Simulation summary

compound & space group & case & theory & remark & result & lab value \\
\hline
alpha-MgCl$_2$ & - & sheet, 3 layers & PBE+D3(BJ) & - & energy of cleavage 0.20 J/m^2 & - \\
MoPt$_2$ & No. 71 & - & SevenNet-l3i5 (machine-learned potential) & - & enthalpy of formation -0.39 eV/atom & - \\
SiGe & Pmma & (100) surface, 5.9 Å film, hydrogen-capped & DFT (PBEsol) & - & ionization potential 4.69 eV & - \\
La$_2$FeAlO$_6$ & No. 148 & - & HSEsol & not the ground state & largest local spin magnetic moment μ$_{spin}$ 4.041 Bohr magnetons & - \\
demicheleite-(I) (BiSI) & No. 62 & (010) surface plane, 4.2 Å film & DFT (PBEsol) & - & electron affinity (EA) 4.15 eV & BiSI (Pnma): electron affinity = 4.3 eV (film, nanostructure, UPS ionisation energy minus optical gap) \\
Ga$_2$AlP$_3$ & No. 156 & (11$\bar{2}$0) surface plane, 5.8 Å film & PBE+D3 & - & ionization potential 5.45 eV & - \\
Mg$_2$SnO$_4$ & No. 55 & (100) surface plane, 5.2 Å film & hybrid DFT (HSE06) & - & computed direct gap E$_g$,dir 3.631 eV & - \\
PtPd$_2$NiGe$_4$ & No. 6 & - & LAK & doubtful: it includes the strain energy of another functional's geometry & enthalpy of formation -0.27 eV/atom & - \\